When Ca2CdGe (Fmmm, #69) (+2% uniaxial strain along [001]) is calculated with PBE (remark: doubtful), the shortest distance from Ge to its first shell of neighbours is 3.228 Å.
We ran r2SCAN on SiPb (P63/mmc, #194) (remark: doubtful) and found that its mean Fermi velocity is 10.27 10⁵ m/s.
We ran PBEsol on Cd2MgSe3 (I-4m2, #119) (remark: doubtful) and found that its mean electronic relative permittivity is 6.569.
We ran PBEsol on cubic perovskite BaNbO3 (+3% shear strain between [110] and [001]) and found that its mean distance to the nearest neighbour is 2.204 Å, its shortest distance from O to its first shell of neighbours is 2.041 Å and its longest distance from O to its first shell of neighbours is 2.041 Å.
When PbSiSe3 (R3m, #160) (+1.6% biaxial strain in the (0001) plane) is calculated with rev-vdW-DF2, the strain normal to the (0001) plane is -4.607 %.
When copper(I) aluminate (I4mm, #107) (at 8 GPa) is calculated with HSEsol, the computed band gap is 0.0 eV.
When a 2D sheet of Sb2SeTe2 is calculated with PET-OMat-S (machine-learned potential) (remark: without LO-TO splitting), the highest zone-center phonon frequency is 174 cm⁻¹.
We ran PBEsol on PdPtS2 (Pmmm, #47) (Pmmm order with 33% unlike pairs) (remark: doubtful: it includes the strain energy of another functional's geometry) and found that its energy relative to the Pmm2 order is 0.536 meV/atom.
When ScZnTlC2 (P-4m2, #115) (at 15 GPa) is calculated with PBE (remark: doubtful), the density of states within about 0.2 eV of the Fermi level is 0.094 states/eV per atom.
We ran SevenNet-0 (machine-learned potential) on Pb4Sn2S4TeSe (Amm2, #38) (+1% biaxial strain in the (001) plane) and found that its volume is 30 Å³ per atom.
When spinel CdGa2O4 (Fd-3m) (+1% biaxial strain in the (001) plane, other dimensions held) is calculated with MACE-MPA-0 (machine-learned potential), the energy relative to the unstrained cell is 2.262 meV/atom and the mean in-plane stress, positive in tension is 2.974 GPa.
We ran PBE on Ni2PI (P-6m2) and found that its volume is 17 Å³ per atom.
When Be3CS (P3m1, #156) (-3.6% biaxial strain in the (0001) plane) is calculated with PBE+D3(BJ) (remark: doubtful), the longest distance from Be to its first shell of neighbours is 2.351 Å.
We ran HSE06@PBE on a 2D sheet of Mg2GeBr6 (on the lattice of Mg2SnBr6) and found that its electron affinity is 3.1 eV.
When Pt3Zn3Ge2 (Pm, #6) is calculated with PBEsol, the shortest distance from Ge to its first shell of neighbours is 2.513 Å and the longest distance from Ge to its first shell of neighbours is 2.712 Å.
When HfSn2SiO8 (P2/m) is calculated with optB88-vdW (remark: doubtful: it includes the strain energy of another functional's geometry), the formation energy is -2.5 eV per atom.
When Ge2SbGaTe5 (P3m1, #156) (-1.6% biaxial strain in the (0001) plane) is calculated with PBE, the density of states within about 0.2 eV of the Fermi level is 0.321 states/eV per atom.
We ran PET-OMat-S (machine-learned potential) on RuCoNiAl6 (P-3m1) (+1% biaxial strain in the (0001) plane) and found that its energy relative to the unstrained cell is 1.521 meV/atom and its mean in-plane stress, positive in tension is 1.540 GPa.
We ran PBE on NaAgCl2 (P-3m1) (-2.25% biaxial strain in the (0001) plane) (remark: doubtful) and found that its hole mass (harmonic mean over directions) is 1.377 m_e.
When zinc-blende ZnS is calculated with r2SCAN, the volume is 19 Å³ per atom. In experiments on ZnS (F-43m), the volume is 19.84 Å³/atom (diffraction).
When Ba2SrCaTi4O12 (I4/mmm, #139) (+2% biaxial strain in the (110) plane) is calculated with rigid-ion Morse (force field), the volume is 13 Å³ per atom.
We ran r2SCAN on Ti2W2AlC3 (P3m1) (+0.5% biaxial strain in the (0001) plane) and found that its lattice constant a is 3.063 Å, its lattice constant c is 23.64 Å, its density is 9.104 g/cm³, its mean distance to the nearest neighbour is 2.215 Å, its shortest distance from Al to its first shell of neighbours is 2.779 Å and its longest distance from Al to its first shell of neighbours is 3.063 Å.
We ran PBEsol on TaMoN2 (P-6m2, #187) and found that its elastic Debye temperature is 612.9 K.
We ran SCAN on InGa3O6 (Cm) and found that its computed band gap is 2.1 eV. In experiments on (In0.25Ga0.75)2O3 (alloy), the band gap is 4.55 eV (PLD film).